Simulation summary

Mg31NbC48 (Cm)
functional: r2SCAN meta-GGA
magnetic moment: 0.00 μ_B/atom

Ag2 Ge1 Hg1 S1 Te3 (Cm, monoclinic)
functional: r²SCAN+rVV10
calculated density: 6.47 g cm⁻³
ΔE vs. competing phases: 35 meV atom⁻¹
cohesive energy Ec: 2.82 eV per atom

Ru5Si3 (Pbam), (201) surface
functional: DFT (PBEsol)
γ_surf: 2.37 J m⁻²

Sc6Rh7Al16 (Fm-3m), neutral Al vacancy, Al-rich
functional: r2SCAN meta-GGA
formation energy: 2.05 eV

K1 N2 P1 (I-42d, tetragonal)
functional: Slack's formula on r²SCAN+rVV10's elastic constants
lattice thermal conductivity at 300 K from the Slack model: 8.0 W/mK

keatite silicon(IV) oxide
functional: HSE06 hybrid DFT
theoretical direct band gap: 7.66 eV
expt.: SiO2 (P42/mnm): optical gap 8.75 eV (single crystal, 290 K, optical absorption threshold)

aluminium nitride (AlN), neutral Al vacancy defect
functional: r2SCAN meta-GGA
change in net magnetic moment per vacancy: 3 μ_B

CaFe4Al8 (I4/mmm)
functional: r2SCAN meta-GGA
formation energy: -0.30 eV per atom

chromium orthoniobate (CrNbO4) (Pbcn, orthorhombic)
functional: r2SCAN meta-GGA
G-modulus: 111 GPa
Young's modulus E: 290 GPa
expt.: CrNbO4 (alloy, P42/mnm): shear modulus 100 GPa, Young's modulus 253 GPa

copper(I) tetracyanoborate (CuBC4N4) (P-43m, cubic)
functional: HSE06 hybrid DFT
theoretical bandgap: 4.83 eV

La1 Se5 Sr4 (I4/mmm, tetragonal)
functional: r2SCAN meta-GGA
formation energy: -2.33 eV per atom

ordered Gd3Ga0.875Al0.125O6 (Cm, monoclinic)
functional: r2SCAN meta-GGA
remark: the magnetic order is undecided
magnetic moment: 0.00 μ_B/atom

Ag2HgGeTeS3 (Cm), neutral Ag vacancy, Ag-rich
functional: r²SCAN+rVV10
formation energy: 0.32 eV

Ni2TiO4 (Fd-3m)
functional: r²SCAN+U
G-modulus: 75 GPa
Young's modulus E: 199 GPa

Cr4 In1 S8 (F-43m, cubic)
functional: r2SCAN meta-GGA
formation energy: -0.93 eV per atom

Ba1 Hg9 Mg2 (I41/amd, tetragonal)
functional: r2SCAN meta-GGA
G-modulus: 11 GPa
Young's modulus E: 31 GPa